Within LAK, CaAuLi3 in I4mm is found to have a DOS near EF (about ±0.2 eV) of 0.472 states/eV per atom.
Within hybrid DFT (HSE06), NaNbI5Cl in P1 is found to have a calculated lowest direct bandgap of 1.234 eV.
Within SevenNet-0+D3(BJ) (machine-learned potential), monoclinic NaHO in P2_1/m is found to have a bulk modulus B0 of 28 GPa.
Within PET-OMat-S (machine-learned potential), V9Cu in Cmmm is found to have an isotropic shear modulus μ (Hill approximation) of 30.61 GPa, a polycrystalline Young's modulus (Hill) of 86.45 GPa, a Voigt-Reuss-Hill Poisson ratio ν_VRH of 0.412, a polycrystalline longitudinal sound velocity of 5.607 km/s, an aggregate shear-wave velocity VS of 2.166 km/s and an elastic-constant Debye temperature TD of 308.7 K.
Within MACE-MPA-0 (machine-learned potential), Cs3Na3As2 in P3m1 is found to have a V/N of 40.6 Å³ per atom.
Within DFT (PBEsol), Co2Cu4Al in C2/m (-3% biaxial strain in the (001) plane) is found to have a V/N of 11.0 Å³ per atom.
Within DFT (r2SCAN), Ti3Nb2V2N7 in R3m (+0.75% biaxial strain parallel to (0001)) is found to have a calculated E_gap of 0.00 eV.
GdPdBi in P4/nmm was studied in DFT (PBEsol), where its volumetric mass density equals 9.960 g/cm^3 and its average distance from each atom to its closest neighbor equals 2.935 Å.
Within PET-OMat-S (machine-learned potential), TaCoAl5 in P4/mmm is found to have a formation energy of -0.32 eV per atom.
InGa3P3Sb in P3m1 was studied in SOGGA, where its V/N equals 23.2 Å³ per atom.
Within r²SCAN+SOC, CoPd in R-3m (pressure: 10 GPa) is found to have a magnetic moment of 1.12 μB per atom. When CoPd (alloy, Fm-3m) at ambient pressure is measured, the saturation moment per atom is 1.165 μB (magnetic induction).
HgS in R3m (on the lattice of CdS) was studied in DFT (PBEsol), where its isotropic shear modulus μ (Hill approximation) equals 14.16 GPa, its polycrystalline Young's modulus (Hill) equals 39.72 GPa, its C11 equals 89.21 GPa, its C12 equals 61.91 GPa, its C13 equals 53.32 GPa and its C33 equals 98.53 GPa.
Within hybrid DFT (HSE06), Ba3La6CoCu2 in P-31m is found to have a V/N of 40.3 Å³ per atom.
HfZrTi4Mo2C6 in Pm was studied in PET-OMat-S (machine-learned potential), where its formation energy equals -0.61 eV per atom.
Within DFT (r2SCAN), Fe4Co2SiGe in P-4m2 (+2.25% shear deformation between [001] and [100]) is found to have a magnetic moment of 1.39 μB per atom.
Within hybrid DFT (HSE06), MnCo2Sn in Fm-3m (+2% [110] uniaxial strain) is found to have a DOS near EF (about ±0.2 eV) of 0.583 states/eV per atom, a spin polarisation near the Fermi level of -52.04 % and a maximum site-projected spin moment of 3.815 Bohr magnetons. As measured, unstrained MnCo2Sn (L2_1, Fm-3m) has an ordered moment of 4 μB (for Mn).